Formula, Space group, Case, experiment, Method, Result
GaSrSiH, P3m1, -, -, PET-OMAD-S (machine-learned potential), shear modulus (VRH average) 38.60 GPa; Young's modulus E in the Hill approximation 92.88 GPa; c11 133.0 GPa; c12 35.83 GPa; c13 26.06 GPa; c33 62.02 GPa
InP, -, -0.5% biaxial strain parallel to (001), "unstrained InP (F-43m): shear modulus 34.3 GPa (isotropic average of measured elastic constants), Young's modulus 89 GPa, Poisson's ratio 0.292 (isotropic average of measured elastic constants)", PBEsol, shear modulus (VRH average) 32.03 GPa; Young's modulus E in the Hill approximation 83.04 GPa; total energy per atom referenced to zero strain 0.355 meV atom⁻¹; average in-plane stress (tensile positive) -0.451 GPa; Hill-averaged Poisson ratio 0.296
ZnAlLi2, F-43m, "superlattice, 1/1 stacking", -, PET-MAD-S 1.6 (machine-learned potential), shear modulus (VRH average) 42.77 GPa; Young's modulus E in the Hill approximation 96.36 GPa; maximum zone-centre vibrational frequency of the computational cell 408.3 1/cm; Hill-averaged Poisson ratio 0.127; longitudinal sound velocity vl (polycrystalline) 5.781 km/s; transverse elastic wave velocity in the polycrystal 3.780 km/s
zinc-blende CdSe, F-43m, -, "CdSe (F-43m): Young's modulus 53 GPa (film, on GaSb (211)B substrate, nanoindentation); CdSe (P63mc): shear modulus 15.3 GPa", PET-OMAD-S (machine-learned potential), shear modulus (VRH average) 14.75 GPa; Young's modulus E in the Hill approximation 40.38 GPa; c11 62.38 GPa; c12 45.65 GPa; c44 21.56 GPa; maximum zone-centre vibrational frequency of the computational cell 181.7 1/cm
AlRu, P63/mmc, on the lattice of AlCu, "unstrained AlRu (Pm-3m): shear modulus 106 GPa (polycrystal, experimental column of Table 8), Young's modulus 271 GPa (polycrystal, experimental column of Table 8)", MACE-MPA-0 (machine-learned potential), shear modulus (VRH average) 81.35 GPa; Young's modulus E in the Hill approximation 218.2 GPa; c11 375.0 GPa; c12 193.3 GPa; c13 149.0 GPa; c33 338.2 GPa
CuAu-ordered GaP0.5As0.5, -, -1% biaxial strain parallel to (001), -, PBEsol, shear modulus (VRH average) 48.15 GPa; Young's modulus E in the Hill approximation 120.7 GPa; c11 156.6 GPa; c12 29.69 GPa; c13 57.50 GPa
rock-salt SrTe, Fm-3m, -, -, LDA, shear modulus (VRH average) 23.78 GPa; Young's modulus E in the Hill approximation 59.40 GPa; c11 97.19 GPa; c12 10.55 GPa; c44 15.54 GPa; maximum zone-centre vibrational frequency of the computational cell 135.1 1/cm
AuYO2, P63/mmc, lattice parameters set to YAgO2 values, -, PET-OMAD-S (machine-learned potential), shear modulus (VRH average) 55.16 GPa; Young's modulus E in the Hill approximation 143.5 GPa; c11 182.5 GPa; c12 57.22 GPa; c13 89.48 GPa; c33 284.1 GPa
delafossite InCuO2, R-3m, -, -, PET-OMAD-S (machine-learned potential), shear modulus (VRH average) 32.18 GPa; Young's modulus E in the Hill approximation 89.30 GPa; maximum zone-centre vibrational frequency of the computational cell 651.1 1/cm; Hill-averaged Poisson ratio 0.387; longitudinal sound velocity vl (polycrystalline) 5.232 km/s; transverse elastic wave velocity in the polycrystal 2.243 km/s
GeSSe, P3m1, -, -, PBEsol+D3, shear modulus (VRH average) 21.97 GPa; Young's modulus E in the Hill approximation 55.98 GPa; c11 131.4 GPa; c12 48.52 GPa; c13 20.83 GPa; c33 31.32 GPa
ordered Na0.25Li0.75Cl, Pm-3m, -, -, PBEsol, shear modulus (VRH average) 20.69 GPa; Young's modulus E in the Hill approximation 51.19 GPa; maximum zone-centre vibrational frequency of the computational cell 283.7 1/cm; ΔE_mix vs. Fm-3m LiCl and Fm-3m NaCl 33.35 meV atom⁻¹; Hill-averaged Poisson ratio 0.237; longitudinal sound velocity vl (polycrystalline) 5.283 km/s
NbTaN, P3m1, -, -, PET-OMat-S (machine-learned potential), shear modulus (VRH average) 86.11 GPa; Young's modulus E in the Hill approximation 230.2 GPa; c11 360.9 GPa; c12 136.6 GPa; c13 183.0 GPa; c33 400.3 GPa
NaAuTe, P63/mmc, -, -, PBEsol, shear modulus (VRH average) 13.60 GPa; Young's modulus E in the Hill approximation 36.27 GPa; c11 111.8 GPa; c12 71.18 GPa; c13 12.57 GPa; c33 25.26 GPa
SnPbCdSe3, P3m1, -, -, PBEsol, shear modulus (VRH average) 24.12 GPa; Young's modulus E in the Hill approximation 63.80 GPa; c11 91.70 GPa; c12 43.25 GPa; c13 47.39 GPa; c33 80.54 GPa
half-Heusler NbRuSb, F-43m, -, -, PET-OMAD-S (machine-learned potential), shear modulus (VRH average) 61.15 GPa; Young's modulus E in the Hill approximation 163.6 GPa; c11 251.7 GPa; c12 125.3 GPa; c44 59.84 GPa; maximum zone-centre vibrational frequency of the computational cell 233.6 1/cm
zinc-blende BP, F-43m, -, "shear modulus 136 GPa, Young's modulus 324 GPa, C11 315 GPa (zincblende), C12 100 GPa (293 K), C44 160 GPa (zincblende, 298 K, Brillouin scattering), Poisson's ratio 0.19", PBEsol, shear modulus (VRH average) 163.6 GPa; Young's modulus E in the Hill approximation 371.1 GPa; c11 346.1 GPa; c12 80.77 GPa; c44 188.2 GPa; Hill-averaged Poisson ratio 0.135
CuAu-ordered In0.5Ga0.5P, P-4m2, -, -, PBEsol, shear modulus (VRH average) 40.36 GPa; Young's modulus E in the Hill approximation 102.8 GPa; c11 136.7 GPa; c12 31.40 GPa; c13 57.47 GPa
HfSiS, P4/nmm, -, -, PET-OMAD-S (machine-learned potential), shear modulus (VRH average) 86.90 GPa; Young's modulus E in the Hill approximation 215.0 GPa; c11 243.3 GPa; c12 96.67 GPa; c13 78.63 GPa; c33 234.4 GPa
ZnSe, Cmc21, -, "ZnSe (F-43m): shear modulus 29 GPa (polycrystal, 298 K), Young's modulus 70.3 GPa (polycrystal, CVD material), longitudinal speed of sound 4.37 km/s, transverse speed of sound 2.46 km/s, Debye temperature 273 K; ZnSe (zinc blende, F-43m): Poisson's ratio 0.28", PET-OMAD-S (machine-learned potential), shear modulus (VRH average) 29.02 GPa; Young's modulus E in the Hill approximation 75.66 GPa; Hill-averaged Poisson ratio 0.303; longitudinal sound velocity vl (polycrystalline) 4.382 km/s; transverse elastic wave velocity in the polycrystal 2.328 km/s; elastic-constant Debye temperature TD 274.8 K
cubic antiperovskite AlLa3N, -, -, -, MACE-MPA-0 (machine-learned potential), shear modulus (VRH average) 34.65 GPa; Young's modulus E in the Hill approximation 88.14 GPa; c11 113.5 GPa; c12 39.79 GPa; c44 33.26 GPa; Hill-averaged Poisson ratio 0.272
ordered Rb0.75K0.25Cl, Pm-3m, -, "Rb0.75K0.25Cl (alloy, rock salt, Fm-3m): shear modulus 7.92 GPa (300 K, Hill average from single-crystal stiffnesses, resonance), Poisson's ratio 0.293 (300 K, Hill average from single-crystal stiffnesses, resonance), longitudinal speed of sound 3.203 km/s (300 K, Hill average from single-crystal stiffnesses, resonance)", PBEsol, shear modulus (VRH average) 8.70 GPa; Young's modulus E in the Hill approximation 22.31 GPa; maximum zone-centre vibrational frequency of the computational cell 133.0 1/cm; ΔE_mix vs. Fm-3m KCl and Fm-3m RbCl 5.723 meV atom⁻¹; Hill-averaged Poisson ratio 0.282; longitudinal sound velocity vl (polycrystalline) 3.278 km/s
rock-salt CsBr, Fm-3m, -, "CsBr (CsCl structure, Pm-3m): shear modulus 8.84 GPa (293 K, Hill average of single-crystal constants, ultrasonic pulse); CsBr (Pm-3m): Poisson's ratio 0.257 (polycrystal, 300 K, Hill average computed from single-crystal elastic constants); CsBr (cubic, Pm-3m): Young's modulus 23 GPa (293 K, polycrystalline average calculated from single-crystal elastic data)", PET-OMAD-S (machine-learned potential), shear modulus (VRH average) 5.51 GPa; Young's modulus E in the Hill approximation 14.36 GPa; c11 28.61 GPa; c12 3.80 GPa; c44 2.98 GPa; Hill-averaged Poisson ratio 0.302
cubic SnBaO3, Pm-3m, under 20 GPa pressure, "SnBaO3 (Pm-3m) at ambient pressure: shear modulus 99.9 GPa (ceramic, 298 K, 95% dense); SnBaO3 (cubic, Pm-3m) at ambient pressure: Young's modulus 244 GPa (ceramic, 298 K, about 95% dense), Poisson's ratio 0.22 (ceramic, 298 K, about 95% dense, derived from measured E and G)", PET-OMAD-S (machine-learned potential), shear modulus (VRH average) 127.2 GPa; Young's modulus E in the Hill approximation 324.6 GPa; c11 440.4 GPa; c12 142.7 GPa; c44 114.5 GPa; Hill-averaged Poisson ratio 0.276
antifluorite Mg2Si, -, uniaxial strain ε = +2% along [111], "unstrained Mg2Si (Fm-3m): shear modulus 47.6 GPa (single crystal, isotropic average of measured single-crystal elastic constants), Poisson's ratio 0.18; unstrained Mg2Si (antifluorite, Fm-3m): Young's modulus 120 GPa", PBEsol, shear modulus (VRH average) 45.32 GPa; Young's modulus E in the Hill approximation 105.9 GPa; total energy per atom referenced to zero strain 2.751 meV atom⁻¹; uniaxial tensile stress (negative in compression) 2.057 GPa; Hill-averaged Poisson ratio 0.168; longitudinal sound velocity vl (polycrystalline) 7.561 km/s